1. ScGaN2 [P-4m2], +4.5% uniaxial strain along [100], other dimensions held: DFT (PBEsol) mean nearest-neighbour distance 2.029 Å, minimum distance from Sc to its nearest neighbors 2.086 Å, maximum distance from Sc to its first-shell neighbors 2.111 Å
2. thallium bismuth sulfide [R3̄m]: HSE06@PBE calculated minimum direct energy gap 0.905 eV [experiment: band gap 0.4 eV]
3. ZrGeSi₂O₈ [P2/m], +2% biaxial strain in the (100) plane: DFT (PBE) maximum distance from Si to its first-shell neighbors 1.882 Å, lattice strain perpendicular to the (100) planes -1.994 %
4. AlGa₅N₆ [P31m], +1% uniaxial strain along [11-20]: DFT (PBE) calculated minimum direct energy gap 2.032 eV
5. CsCl-type InRh: DFT (PBE) ΔHf -0.39 eV/atom
6. NiAs-type PtSb [P63/mmc], +2% biaxial strain in the (0001) plane: DFT (PBE) volume 22.0 Å³ per atom [experiment: unstrained PtSb (P63/mmc): volume 20.10 Å³/atom (diffraction)]
7. Mo₂WNbS₈ [P3m1], +2% biaxial strain in the (0001) plane, other dimensions held: PBE+D3(BJ) strain energy Es 11.11 meV per atom, mean in-plane stress (negative in compression) 5.141 GPa
8. CSi₅N₈ [I4̄], -1.5% uniaxial strain along [001], other dimensions held: DFT (PBEsol) strain energy Es 2.768 meV per atom, uniaxial stress (tension positive) -6.396 GPa
9. Zr₂SnSrO₆ [P4/mmm]: r2SCAN meta-GGA (remark: doubtful: it includes the strain energy of another functional's geometry) ΔHf -3.06 eV/atom
10. K2AgGaH6 [Fm-3m], at 6 GPa: RPBE average DOS within approximately ±0.2 eV of the Fermi level 0.090 states/eV per atom
11. Mg2CdZn2Te5 [Imm2]: r2SCAN meta-GGA lowest optical phonon frequency at Γ (imaginary shown as negative) 33.34 cm^-1
12. Cu₇MnAs₄ [Amm2]: DFT (PBEsol) average DOS within approximately ±0.4 eV of the Fermi level 0.399 states/eV per atom, electron spin polarization in an energy window around EF -5.24 %, maximum local spin moment 2.969 μ_B
13. W2V5N7 [P-6m2]: PET-OMat-S (machine-learned potential) bulk modulus K 346 GPa
14. AlGaIn₂O₆ [P6̄m2]: PBE+D4 volume 11.4 Å³ per atom
15. ZnMg₆O₇ [R3̄m]: DFT (PBEsol) (remark: without LO-TO splitting) highest Γ-point phonon frequency 682 cm^-1
16. osbornite (titanium nitride), +3% uniaxial strain along [001], other dimensions held: DFT (PBE) average DOS within approximately ±0.2 eV of the Fermi level 0.445 states/eV per atom, mean carrier speed at the Fermi energy 6.732 10⁵ m/s, strain energy Es 13.85 meV per atom, uniaxial stress (tension positive) 14.53 GPa